[HSE06@PBE] CsAgCl2 (space group P4/nmm): theoretical Eg = 3.7 eV; vs observed: CsAgCl2 (Cmcm): optical gap 4.17 eV (powder, UV-vis spectrum)
[HSE06] TiNiAs (space group P63/mmc), lattice parameters set to HfNiAs values: minimum optical phonon frequency ω_min at the Γ point (imaginary modes negative) = -50.26 cm^-1
[PET-MAD-S 1.6+D3(BJ) (machine-learned potential)] In8P4As3Sb (space group P3m1) (remark: without LO-TO splitting): highest phonon wavenumber at q = 0 (without LO–TO splitting) = 330 cm^-1
[r2SCAN] MgYPt2Al2 (space group P-3m1): V/N = 18 Å³/atom
[PET-MAD-S 1.6 (machine-learned potential)] Rb2ThAu2Te4 (space group C2/m): bulk modulus = 18 GPa
[r²SCAN+D3(BJ)-ATM] CdB2O4 (space group Cccm): V/N = 9 Å³/atom
[PBEsol] In3Al4P7 (space group R3m): harmonic mean of the directional hole effective masses = 0.281 m0, polycrystalline shear modulus in the Voigt-Reuss-Hill approximation = 38.87 GPa, E_VRH = 99.87 GPa, elastic stiffness coefficient c11 = 136.4 GPa, elastic stiffness coefficient c12 = 51.33 GPa
[mBEEF] RuPtAl2 (space group Pmmm): ΔEf = -1.1 eV/atom
[HSE06] RbAuO2 (space group C2/m), lattice parameters set to KAuO2 values: mean nearest-neighbour (NN) spacing = 2.182 angstrom, mean distance d_avg of the 6 nearest atoms from the Rb site = 2.762 angstrom
[r2SCAN] Nb2Mn (space group I4/mmm): theoretical Eg = 0.0 eV
[r2SCAN] wurtzite InN (space group P63mc), -3% biaxial strain in the (10-10) plane: lattice constant c = 5.556 angstrom, crystal density = 7.071 g/cm^3, mean nearest-neighbour (NN) spacing = 2.142 angstrom, distance from indium to the closest atom in its first coordination shell = 2.142 angstrom, distance from indium to the furthest atom in its first coordination sphere = 2.149 angstrom, εzz (z normal to the (10-10) plane) = 2.801 %; vs observed: unstrained InN (wurtzite, P63mc): a = 3.54, c = 5.74 Å, density 6.916 g/cm³ (X-ray density)
[MACE-MPA-0+D3(BJ) (machine-learned potential)] Li2Tl2SSe3 (space group C2): bulk modulus = 34 GPa
[BEEF-vdW] SnGe3Si6 (space group Imm2), -3% biaxial strain in the (100) plane (remark: doubtful: differences from other cells or methods may come from unequal k-meshes, smearings or other settings; without LO-TO splitting): highest phonon wavenumber at q = 0 (without LO–TO splitting) = 496 cm^-1
[PBEsol] B3 CaTe: theoretical min. direct gap = 3.090 eV
[PBEsol] RbNa2Sc3Se6 (space group Cm): minimum optical phonon frequency ω_min at the Γ point (imaginary modes negative) = 79.97 cm^-1
[PET-MAD-S 1.6 (machine-learned potential)] ZnV2O6 (space group C2), shear strain of +1.8% between the [010] and [001] directions (remark: doubtful): E_strain = 0.532 meV per atom, τ = 0.711 GPa
[PBEsol] ZrIr2Ga (space group I4/mmm), on the lattice of TiIr2Ga (remark: without LO-TO splitting): highest phonon wavenumber at q = 0 (without LO–TO splitting) = 274 cm^-1
[PBEsol] HfNb2Mo3 (space group P4/mmm) (remark: without LO-TO splitting): highest phonon wavenumber at q = 0 (without LO–TO splitting) = 244 cm^-1
[OFR2] In3GaTe2SeS (space group Cm): theoretical Eg = 0.7 eV
[GFN1-xTB (tight binding)] Pb3SnSe3Te (space group R3m) (remark: without LO-TO splitting): highest phonon wavenumber at q = 0 (without LO–TO splitting) = 198 cm^-1
[r2SCAN] Al3NPAs (space group Imm2), under 7.5 GPa: V/N = 16 Å³/atom
[HSE06] CdRuPdIn (space group F-43m): bulk modulus = 152 GPa
[PET-MAD-S 1.6 (machine-learned potential)] HfNi2Si2 (space group I4/mmm), under 20 GPa: V/N = 12 Å³/atom
[PBEsol+SOC] Fe3GaSn2 (space group P6/mmm): maximum local spin moment = 1.972 μ_B, largest magnitude of the atomic orbital moment μL = 0.069 μ_B
[HSE12s+SOC] BaPdZn2 (space group R-3m): bulk modulus = 46 GPa
[PET-OMat-S (machine-learned potential)] Cs4BaSr3Bi4 (space group I-42m), +1.6% biaxial strain in the (001) plane, other dimensions held: E_strain = 2.204 meV per atom, average of the two in-plane principal stresses (tension taken as positive) = 0.399 GPa
[PBEsol] RbLaIn2Cl6 (space group R3): minimum optical phonon frequency ω_min at the Γ point (imaginary modes negative) = 42.20 cm^-1, direction-averaged optical dielectric constant = 3.319, direction-averaged n(0) = 1.822, extraordinary minus ordinary refractive index = -0.031
[HSE06] AgCuIn2SeSTe2 (space group P1): V/N = 28 Å³/atom
[rev-vdW-DF2] Cu2TeBr6 (space group R-3), +2.4% uniaxial deformation along [1-100], cell otherwise fixed: theoretical Eg = 0.9 eV
[HSE06] PbO (space group Pnma), under 3 GPa: theoretical min. direct gap = 2.511 eV; vs observed: PbO (P4/nmm) at ambient pressure: smallest direct gap 2.84 eV (300 K, optical absorption)
[PBEsol] BaSrV2O7 (space group C2): direction-averaged optical dielectric constant = 3.544, direction-averaged n(0) = 1.883
[LDA] RbLi2As (space group Fm-3m) (remark: without LO-TO splitting): highest phonon wavenumber at q = 0 (without LO–TO splitting) = 260 cm^-1